Computed values

Ga2SbB3N6 (P3m1)
functional: DFT-PBE
density: 5.477 g/cm³
mean distance to the nearest neighbour: 1.717 Å
lattice constant a: 2.891 Å
lattice constant c: 15.82 Å
mean distance from the Sb site to its 4 nearest neighbours: 2.286 Å

hcp Zn (P63/mmc)
functional: DFT-PBE
volume: 15.4 Å³/atom
measured: volume = 15.21 Å³/atom (diffraction)

2H-carborundum (P6_3mc)
functional: DFT-PBE
formation energy: -0.27 eV/atom
measured: SiC (phase not stated): formation enthalpy = -65.3 kJ/mol (298 K)

monoclinic Ga4P2AsSb (Pm)
functional: DFT-r2SCAN
remark: without LO-TO splitting
highest zone-center phonon: 355 cm-1

orthorhombic Pb2HfTiO6 (Amm2)
functional: DFT-PBE
density: 8.791 g/cm³
mean distance to the nearest neighbour: 2.033 Å
lattice constant a: 8.006 Å
lattice constant b: 5.811 Å

trigonal WMo3S4Se4 (P3m1), uniaxial [11-20] strain of -3%
functional: GFN1-xTB (tight binding)
remark: doubtful: it relaxed to a cell whose proportions differ from the given one's by over 8%
volume: 18.1 Å³/atom

trigonal Ge2BiGaTe5 (P3m1), uniaxial [1-100] strain of +3%
functional: r²SCAN+rVV10
lattice constant a: 4.240 Å
lattice constant c: 17.45 Å
density: 6.644 g/cm³

orthorhombic DyCr2BP (Cmcm)
functional: DFT-PBE
remark: 4f levels left out
calculated gap between filled and empty bands at the mesh's k-points, which can be wider than the band gap (0 if under 0.1 eV): 0.00 eV

trigonal TiSnSe4 (P3m1), +2% equibiaxial strain in (0001)
functional: DFT (LDA)
energy relative to the unstrained cell: 6.214 meV/atom
mean in-plane stress, positive in tension: 2.330 GPa

monoclinic K4P3I3 (Cm)
functional: PBE+D2
calculated smallest direct gap: 1.942 eV

rhombohedral AgBiPI (R3m)
functional: DFT-r2SCAN
calculated smallest direct gap: 1.214 eV

rhombohedral Ga2TeSe (R3m), -3.6% equibiaxial strain in (0001)
functional: DFT (LDA)
remark: without LO-TO splitting
highest zone-center phonon: 314 cm-1